crystal, space group, case, experiment, theory, remark, result
delta-WN, -, -, "a = 2.893, c = 2.826 Å (simple hexagonal, 298 K), density 15940 kg/m³ (hexagonal)", DFT-PBEsol, -, lattice parameter a 2.846 Å; lattice parameter c 2.880 Å; crystal density 16.26 g cm⁻³; average nearest-neighbour interatomic distance 2.185 Å; average distance from W to its 6 nearest neighbors 2.185 Å
Cd2Zn2Se3Te, Cm, "(010) surface, 6.3 Å film", -, DFT (r2SCAN), -, ionization potential (IP) 5.84 eV
Mg2Cd2HgTe3Se2, C2, -, -, DFT-PBEsol, -, frequency of the highest optical mode at Γ in the computed cell 273.9 1/cm; excess enthalpy over a mechanical mixture of C2 Mg2Cd2HgTe5 and C2 Mg2Cd2HgSe5 20.52 meV/atom
ordered Sn0.25Ge0.625Si0.125, "P3m1, trigonal", "In_{Sn} (next to 3 Ge and 1 Si), 1 in 8", -, DFT (r2SCAN), doubtful: it includes the strain energy of another functional's geometry, substitution energy E_sub 0.19 eV
HfTa, R-3m, "(11-20) surface, 7.6 Å film", -, DFT (r2SCAN), doubtful: it includes the strain energy of another functional's geometry, E_surf 2.14 J/m²
CoNiB2, Amm2, -, -, DFT-PBEsol, -, formation enthalpy -0.37 eV per atom
TaNbMo3, "R3m, rhombohedral", -, -, PET-OMat-S (machine-learned potential), -, formation enthalpy -0.13 eV per atom
ordered Hf0.25Zr0.75Se2, "P-3m1, trigonal", "atomically thin sheet, 1 layer", -, PBE+D3(BJ), -, ionization potential (IP) 5.51 eV
Zr3MoC4, "C2/m, monoclinic", -, -, DFT-PBEsol, -, lattice parameter a 10.74 Å; cell length b 3.233 Å; lattice parameter c 5.595 Å; conventional unit cell angle β 100.1 degrees
SnCa2ZnHf4O12, "Immm, orthorhombic", -, -, SevenNet-l3i5 (machine-learned potential), -, shear modulus (VRH average) 81.75 GPa; modulus of elasticity (Hill average) 211.2 GPa; frequency of the highest optical mode at Γ in the computed cell 760.8 1/cm; Poisson's ratio (Voigt–Reuss–Hill average) 0.291; vL (polycrystal) 6.073 km s⁻¹; aggregate shear-wave velocity VS 3.294 km s⁻¹
NaAuO2 (1 0 0), "C2/m, monoclinic", 6.0 Å film, -, DFT-PBE, -, E_surf 0.18 J/m²
Ni3Ga4 (0 0 1), "C2/m, monoclinic", 9.1 Å film, -, DFT-PBEsol, -, E_surf 1.34 J/m²
TiO2(B), "C2/m, monoclinic", "(0 0 1) surface, 18.8 Å film", "TiO2 (rutile, P42/mnm): mean surface energy 2.2 J/m² (surface enthalpy)", MACE-MPA-0 (machine-learned potential), -, E_surf 0.35 J/m²
InGaAsBi (11-20), "R3m, rhombohedral", 13.2 Å film, -, DFT (r2SCAN), -, theoretical smallest direct gap 0.480 eV
zinc blende ZnO (1 1 0), -, 6.5 Å film, "bulk ZnO (zinc blende, F-43m): band gap 3.27 eV", HSE06@PBE, -, theoretical band gap Eg 3.02 eV
ordered Ge0.125Si0.875, "R3m, rhombohedral", "Ga_{Si} (site 7 of 7), 1 in 28", -, DFT-PBE, -, substitution energy E_sub 0.62 eV
Au2Cu, "P-3m1, trigonal", "Ni_{Cu}, 1 in 9", -, DFT-PBE, -, DOS near EF (about ±0.4 eV) 0.372 states/eV per atom
Ti2CN, "P4/mmm, tetragonal", "neutral V_{N}, 32-atom cell", -, PW91, -, DOS near EF (about ±0.4 eV) 0.296 states/eV per atom
IrTe2, "C2/m, monoclinic", -, "IrTe2 (C2): volume 23.77 Å³/atom (100 K, diffraction)", DFT-PBE, -, volume 24.7 Å³/atom
ordered Si0.0625Ge0.9375, "P3m1, trigonal", "neutral V_{Ge} (site 12 of 15), 48-atom cell, Ge-rich", -, AM05, doubtful: it includes the strain energy of another functional's geometry, defect formation energy 2.17 eV
ScZn3, P63/mmc, "(0001) surface, 6.6 Å film", -, AM05, doubtful, DOS near EF (about ±0.2 eV) 0.385 states/eV per atom
Pb5S4Se, Immm, "(010) surface, 11.9 Å film", -, DFT-PBEsol, -, average nearest-neighbour interatomic distance 2.760 Å; height difference between the highest and lowest nuclei in the film 9.312 Å; shortest interatomic distance 2.727 Å
TiPtSi2, Pm, "Ag substituting for Pt (site 2 of 4), 1 in 8", -, MACE-MPA-0 (machine-learned potential), -, substitution energy E_sub 1.74 eV
FeCl2 (1 0 0), "P42/mnm, tetragonal", 8.9 Å film, -, DFT-PBE, not the ground state, work function 5.74 eV